{"compound": "tetragonal scheelite BiO₄V", "lab value": "BiO4V (monoclinic fergusonite-type (scheelite-derived), C2/c): highest zone-centre phonon 830 cm⁻¹ (single crystal, 300 K, Raman spectroscopy)", "method": "PET-OMAD-S (machine-learned potential)", "remark": "without LO-TO splitting", "highest phonon wavenumber at q = 0 (without LO–TO splitting) [cm⁻¹]": 796}
{"compound": "SScSe₃TlZn", "space_group": "P1", "method": "SevenNet-l3i5 (machine-learned potential)", "enthalpy of formation [eV per atom]": -0.77}
{"compound": "Ga₅Si", "space_group": "P6̄2m", "system": "cell parameters taken from Al₅Si", "method": "r2SCAN meta-GGA", "remark": "doubtful", "bulk resistivity × MFP, c direction [10⁻¹⁶ Ω m²]": 4.670}
{"compound": "Y2Ni2Te", "space_group": "P-6m2", "method": "HSE06 hybrid DFT", "remark": "doubtful: it includes the strain energy of another functional's geometry", "enthalpy of formation [eV per atom]": -0.84}
{"compound": "O₄SiSn", "space_group": "Cmmm", "system": "-1% uniaxial deformation along [001]", "method": "DFT (PBEsol)", "frequency of the lowest Γ-point optical mode (negative values denote imaginary frequencies) [cm⁻¹]": 131.6, "directionally averaged lattice thermal conductivity κ_L at 300 K [W m-1 K-1]": 34.98, "direction-averaged lattice contribution to the thermal conductivity at 300 K with every element isotopically pure [W m-1 K-1]": 36.50}
{"compound": "AgCuGeSSe₃Sr", "space_group": "P1", "method": "MACE-MPA-0 (machine-learned potential)", "enthalpy of formation [eV per atom]": -0.71}
{"compound": "CdCsCuS₂", "space_group": "Cmme", "system": "cell parameters taken from CsCuCdSe₂", "method": "TPSS", "calculated minimum direct band gap [eV]": 2.051}
{"compound": "BiCuSn", "space_group": "F4̄3m", "method": "r2SCAN meta-GGA", "enthalpy of formation [eV per atom]": 0.16}
{"compound": "CdHg₂MgTe₄", "space_group": "Pm", "method": "DFT (PBEsol)", "bulk modulus K [GPa]": 40}
{"compound": "Cu2CdPbTe4", "space_group": "I-42m", "method": "MACE-MPA-0 (machine-learned potential)", "c44 [GPa]": 10.74, "ν_VRH": 0.378, "longitudinal sound speed in the polycrystalline material [km s⁻¹]": 2.813, "v_t (polycrystal) [km s⁻¹]": 1.248, "Debye characteristic temperature from elastic data [K]": 131.9}
{"compound": "NiV", "space_group": "Pm3̄m", "system": "cell parameters taken from MoV", "method": "vdW-DF2", "DOS within ~0.2 eV of E_F [states/eV per atom]": 1.696, "Fermi velocity averaged over the Fermi surface [10⁵ m/s]": 2.602, "spin polarization ratio near the Fermi energy [%]": 24.65, "maximum atom-resolved spin moment [μB]": 1.468}
{"compound": "CuIrMo₂", "space_group": "Fmmm", "method": "vdW-DF-C09", "DOS within ~0.4 eV of E_F [states/eV per atom]": 0.977}
{"compound": "BeHgZn2Te4", "space_group": "I-4", "method": "PET-OMat-S (machine-learned potential)", "arithmetic mean of the Voigt and Reuss shear moduli [GPa]": 22.09, "polycrystalline Young's modulus (Hill) [GPa]": 56.68, "c11 [GPa]": 62.86, "c12 [GPa]": 33.54, "c13 [GPa]": 34.16, "c33 [GPa]": 61.74}
{"compound": "Pb2CdSnS4", "space_group": "Pmm2", "method": "PET-MAD-S 1.6 (machine-learned potential)", "enthalpy of formation [eV per atom]": -0.62}
{"compound": "L12 Au₃Cu", "system": "-3% uniaxial deformation along [111]", "method": "WC", "remark": "doubtful", "DOS within ~0.2 eV of E_F [states/eV per atom]": 0.292, "Fermi velocity averaged over the Fermi surface [10⁵ m/s]": 8.846, "strain energy per atom [meV/atom]": 4.804}
{"compound": "As₂CaO₆Pd", "space_group": "R3", "method": "DFT-LDA", "remark": "doubtful: it includes the strain energy of another functional's geometry", "enthalpy of formation [eV per atom]": -1.55}
{"compound": "Rh2CoNi", "space_group": "C2/m", "method": "DFT (PBEsol)", "magnetic moment per atom [μB/atom]": 0.80}
{"compound": "InN₆Sc₄Y", "space_group": "C2/m", "method": "DFT (PBEsol)", "static dielectric constant κ": 52.2}
{"compound": "Cu₄HfSc₆Zr", "space_group": "I4/mmm", "method": "DFT-LDA", "remark": "doubtful: it includes the strain energy of another functional's geometry", "enthalpy of formation [eV per atom]": -0.11}
{"compound": "CdIn2SnO6", "space_group": "R-3", "method": "PET-MAD-S 1.6 (machine-learned potential)", "bulk modulus K [GPa]": 142}
{"compound": "9R-BaO₃Ru", "space_group": "R3̄m", "lab value": "volume 13.78 Å³/atom (diffraction)", "method": "DFT-LDA", "volume per atom [A^3/atom]": 13.0}
{"compound": "Al₆GaInN₈", "space_group": "P3m1", "method": "GW (G0W0 from r2SCAN)", "calculated band-gap energy [eV]": 2.58}
{"compound": "Ge₄Ti₄VZr₃", "space_group": "I4̄2m", "method": "HSE12s+SOC", "remark": "doubtful", "ΔE_mix vs. P4/nmm TiVGe and P4/nmm TiZrGe [meV/atom]": 32.91}
{"compound": "Hf2GePtS8", "space_group": "C2/m", "method": "HSE06 hybrid DFT", "remark": "doubtful", "electron effective mass m* [mₑ]": 0.41}
{"compound": "Cd₂STe", "space_group": "I4̄2d", "method": "Stillinger-Weber (force field)", "remark": "without LO-TO splitting", "highest phonon wavenumber at q = 0 (without LO–TO splitting) [cm⁻¹]": 358}
{"compound": "Cu₂LiPSe₄", "space_group": "I4̄2m", "method": "WC", "volume per atom [A^3/atom]": 21.0}
{"compound": "Mg₃Se₂Te₂Zn", "space_group": "R3m", "method": "DFT (PBEsol)", "frequency of the lowest Γ-point optical mode (negative values denote imaginary frequencies) [cm⁻¹]": 32.12}
{"compound": "CrSe2", "space_group": "Cmcm", "method": "rVV10", "volume per atom [A^3/atom]": 20.0}
{"compound": "CdCu₂SSe₃Sn", "space_group": "Cm", "system": "+3% strain along [010], no Poisson relaxation", "method": "r2SCAN meta-GGA", "strain energy per atom [meV/atom]": 6.633, "uniaxial stress (tension positive) [GPa]": 2.899}
{"compound": "Ag4CuAl5", "space_group": "P-6m2", "method": "MACE-MPA-0 (machine-learned potential)", "remark": "without LO-TO splitting", "highest phonon wavenumber at q = 0 (without LO–TO splitting) [cm⁻¹]": 271}
{"compound": "BiBrCa₄ClP", "space_group": "P2/m", "method": "HSE06 hybrid DFT", "enthalpy of formation [eV per atom]": -1.56}
{"compound": "Al₂As₅Ga₂In", "space_group": "Imm2", "method": "r2SCAN+SOC", "enthalpy of formation [eV per atom]": -0.51}